Simulation summary

According to G₀W₀@HSE06, ErBiW₂O₉ (Pnma) (at the r2SCAN geometry) (remark: 4f levels left out) has a calculated energy band gap of 5.0 eV. At the B3LYP level, cubic SrGeO₃ shows a calculated energy band gap of 1.8 eV. In the lab, SrGeO3 (Pm-3m) shows a band gap of 2.7 eV (cubic perovskite). According to B3LYP, zinc-blende InSb (F-43m) (on the r2SCAN+rVV10 structure) has a calculated energy band gap of 0.4 eV. Experiment gives InSb (F-43m) a band gap of 0.18 eV (cubic, 300 K). According to r²SCAN0, LiSrAl₃N₄ (P-1) has a calculated energy band gap of 5.2 eV. Experimentally, LiSrAl3N4 (P-1) has an optical gap of 4.7 eV. At the HSE06 level, AsI3 (R-3) shows a calculated energy band gap of 3.1 eV. In the lab, it shows a band gap of 2.08 eV (293 K, indirect, optical absorption). At the G₀W₀@r²SCAN level, NaSc(SeO₃)₂ (Pnma) (at the r2SCAN geometry) shows a calculated energy band gap of 6.6 eV. When it is measured, the optical gap is 5.5 eV (298 K, UV-vis diffuse reflectance). According to r²SCANh, CdSb (Pbca) (on the r2SCAN+rVV10 structure) has a calculated energy band gap of 0.7 eV. In the lab, it shows a band gap of 0.45 eV (298 K). At the HSE06 level, BaSn₂S₅ (Pccn) (based on the r²SCAN-rVV10 crystal structure) shows a calculated energy band gap of 2.5 eV. In experiments on BaSn2S5 (orthorhombic), the band gap is 2.35 eV (single crystal, approximate value). At the r²SCAN0 level, cubic spinel ZnGa₂O₄ (at the r2SCAN geometry) shows a calculated energy band gap of 5.5 eV. According to G₀W₀@HSE06, rock-salt NaF (at the r2SCAN geometry) has a calculated energy band gap of 12.4 eV. Experimentally, NaF (Fm-3m) has a band gap of 11.5 eV. According to B3LYP, La₁₀OSe₁₄ (I4₁/acd) (based on the r²SCAN-rVV10 crystal structure) has a calculated energy band gap of 2.8 eV. At the HSEsol level, Na3As-type Na₃Sb shows a calculated energy band gap of 1.0 eV. In experiments on Na3Sb (P63/mmc), the band gap is 1.1 eV (hexagonal, n-type photocathode).